| Compound | Symmetry | System | Theory | Remark | Result | experimental value |
|---|---|---|---|---|---|---|
| L12 NiAu3 | - | - | DFT-PBEsol | - | GH 31.53 GPa; isotropic Young's modulus in the Voigt–Reuss–Hill (VRH) scheme 89.47 GPa; C11 208.0 GPa; C12 172.1 GPa; C44 46.02 GPa; νH 0.419 | - |
| ZrGe2SiO8 | Cmm2 | - | DFT (LDA) | - | GH 131.5 GPa; isotropic Young's modulus in the Voigt–Reuss–Hill (VRH) scheme 336.1 GPa | - |
| tiemannite (mercuric selenide) | - | on the lattice of CdSe | DFT-PBEsol | - | GH 13.23 GPa; isotropic Young's modulus in the Voigt–Reuss–Hill (VRH) scheme 36.89 GPa; C11 67.14 GPa; C12 53.91 GPa; C44 20.97 GPa; νH 0.395 | unstrained HgSe (F-43m): shear modulus 14.8 GPa (isotropic average of measured elastic constants), C11 69 GPa (0 K, 10 MHz ultrasonic pulse-echo), C12 51 GPa (single crystal), C44 22.7 GPa (ultrasonic wave velocities), Poisson's ratio 0.361 (isotropic average of measured elastic constants) |
| Au3AsS3 | R3c | - | PET-MAD-S 1.6 (machine-learned potential) | - | GH 9.93 GPa; isotropic Young's modulus in the Voigt–Reuss–Hill (VRH) scheme 26.72 GPa; C11 40.41 GPa; C12 18.10 GPa; C13 26.13 GPa; C33 38.53 GPa | - |
| HfCoSi | F-43m | - | SevenNet-0 (machine-learned potential) | - | GH 56.69 GPa; isotropic Young's modulus in the Voigt–Reuss–Hill (VRH) scheme 152.8 GPa; C11 264.6 GPa; C12 118.4 GPa; C44 47.79 GPa; νH 0.348 | - |
| In4P3As | I-42m | - | GFN1-xTB (tight binding) | - | GH 22.07 GPa; isotropic Young's modulus in the Voigt–Reuss–Hill (VRH) scheme 59.33 GPa; C11 83.48 GPa; C12 53.54 GPa; C13 53.58 GPa; C33 83.27 GPa | - |
| ScLuBiAlO6 | R3 | - | SevenNet-l3i5 (machine-learned potential) | - | GH 65.02 GPa; isotropic Young's modulus in the Voigt–Reuss–Hill (VRH) scheme 169.5 GPa; C11 269.5 GPa; C12 136.3 GPa; C13 87.51 GPa; C33 178.6 GPa | - |
| Ge2SSe | R-3m | - | PET-OMAD-S (machine-learned potential) | - | GH 35.04 GPa; isotropic Young's modulus in the Voigt–Reuss–Hill (VRH) scheme 89.29 GPa; C11 110.6 GPa; C12 33.72 GPa; C13 53.13 GPa; C33 91.09 GPa | - |
| Ga2AlP2Sb | P3m1 | on the lattice of Ga2AlAs2Sb | SevenNet-0 (machine-learned potential) | - | GH 24.13 GPa; isotropic Young's modulus in the Voigt–Reuss–Hill (VRH) scheme 58.24 GPa; C11 67.04 GPa; C12 17.58 GPa; C13 14.57 GPa; C33 70.26 GPa | - |
| hexagonal zinc telluride | P6_3mc | - | SevenNet-l3i5 (machine-learned potential) | - | GH 18.46 GPa; isotropic Young's modulus in the Voigt–Reuss–Hill (VRH) scheme 48.58 GPa; C11 69.31 GPa; C12 35.70 GPa; C13 25.06 GPa; C33 86.21 GPa | ZnTe (F-43m): shear modulus 23.5 GPa, Young's modulus 61.1 GPa |
| In3GaN3As | P3m1 | - | DFT-r2SCAN | doubtful: the cell is unstable against strain in DFT | GH 43.90 GPa; isotropic Young's modulus in the Voigt–Reuss–Hill (VRH) scheme 116.1 GPa; C11 169.2 GPa; C12 76.43 GPa; C13 67.59 GPa; C33 221.6 GPa | - |
| In2AlAs3 | P3m1 | - | DFT-PBEsol | - | GH 29.90 GPa; isotropic Young's modulus in the Voigt–Reuss–Hill (VRH) scheme 76.94 GPa; C11 105.8 GPa; C12 40.27 GPa; C13 33.67 GPa | - |
| KF | Fm-3m | - | DFT-PBEsol | - | GH 18.27 GPa; isotropic Young's modulus in the Voigt–Reuss–Hill (VRH) scheme 46.45 GPa; C11 71.47 GPa; C12 15.08 GPa; C44 13.56 GPa | shear modulus 16 GPa, Young's modulus 41 GPa, C11 65.6 GPa (single crystal, 300 K), C12 14.6 GPa (NaCl type, single crystal, 298 K), C44 12.5 GPa (cubic, single crystal, 298 K) |
| ZrTiC2 | P-6m2 | - | PET-OMAD-S (machine-learned potential) | - | GH 153.0 GPa; isotropic Young's modulus in the Voigt–Reuss–Hill (VRH) scheme 372.3 GPa; C11 388.6 GPa; C12 118.4 GPa; C13 137.7 GPa; C33 408.1 GPa | - |
| ZrGe3O8 | Cmmm | - | DFT (LDA) | - | GH 120.7 GPa; isotropic Young's modulus in the Voigt–Reuss–Hill (VRH) scheme 309.8 GPa; νH 0.283; isotropic aggregate VP 8.124 km/s; transverse elastic wave velocity in the polycrystal 4.467 km/s | - |
| Ba4P2FCl | C2/m | - | PET-MAD-S 1.6 (machine-learned potential) | - | GH 15.25 GPa; isotropic Young's modulus in the Voigt–Reuss–Hill (VRH) scheme 38.84 GPa; νH 0.273; isotropic aggregate VP 3.410 km/s; transverse elastic wave velocity in the polycrystal 1.904 km/s; Debye temperature derived from elastic moduli 197.1 K | - |
| Pt2Co2SiGe3 | Pm | - | MACE-MPA-0 (machine-learned potential) | - | GH 65.13 GPa; isotropic Young's modulus in the Voigt–Reuss–Hill (VRH) scheme 171.5 GPa | - |
| CuGaSTe | R3m | - | PET-MAD-S 1.6+D3(BJ) (machine-learned potential) | - | GH 27.95 GPa; isotropic Young's modulus in the Voigt–Reuss–Hill (VRH) scheme 72.61 GPa; C11 112.9 GPa; C12 42.30 GPa; C13 31.09 GPa; C33 108.3 GPa | - |
| Th2Zn | I4/mcm | - | PET-OMat-S (machine-learned potential) | - | GH 25.35 GPa; isotropic Young's modulus in the Voigt–Reuss–Hill (VRH) scheme 67.55 GPa; C11 105.6 GPa; C12 57.45 GPa; C13 45.61 GPa; C33 97.97 GPa | - |
| wurtzite InP | P63mc | - | DFT (LDA) | - | GH 33.44 GPa; isotropic Young's modulus in the Voigt–Reuss–Hill (VRH) scheme 86.65 GPa; C11 118.9 GPa; C12 51.86 GPa; C13 39.12 GPa | InP (F-43m): shear modulus 33 GPa; InP (zincblende, F-43m): Young's modulus 93.8 GPa (isotropic polycrystal average) |
| Pd3Fe | C2/m | - | MACE-MPA-0 (machine-learned potential) | - | GH 61.06 GPa; isotropic Young's modulus in the Voigt–Reuss–Hill (VRH) scheme 163.0 GPa; νH 0.335; isotropic aggregate VP 4.838 km/s; transverse elastic wave velocity in the polycrystal 2.413 km/s; Debye temperature derived from elastic moduli 327.9 K | - |
| CoPt2Ni3 | Cm | - | MACE-MPA-0 (machine-learned potential) | - | GH 91.77 GPa; isotropic Young's modulus in the Voigt–Reuss–Hill (VRH) scheme 241.3 GPa | - |
| Ga3As2Sb | Imm2 | on the lattice of In3As2Sb | DFT-PBEsol | doubtful | GH 26.66 GPa; isotropic Young's modulus in the Voigt–Reuss–Hill (VRH) scheme 54.36 GPa; νH 0.019; isotropic aggregate VP 3.518 km/s; transverse elastic wave velocity in the polycrystal 2.463 km/s; Debye temperature derived from elastic moduli 255.5 K | - |
| zinc-blende gallium(III) nitride | F-43m | - | DFT (LDA) | - | GH 111.9 GPa; isotropic Young's modulus in the Voigt–Reuss–Hill (VRH) scheme 283.4 GPa; E − EWZ 5.55 meV/atom; νH 0.266; hardness (Vickers, empirical estimate) 16.90 GPa | Knoop hardness 1830 kgf/mm², or 17.95 GPa (zincblende); GaN (F-43m): Young's modulus 293 GPa (film, Berkovich nanoindentation); GaN (P63mc): shear modulus 120 GPa (isotropic average), Poisson's ratio 0.183 (298 K) |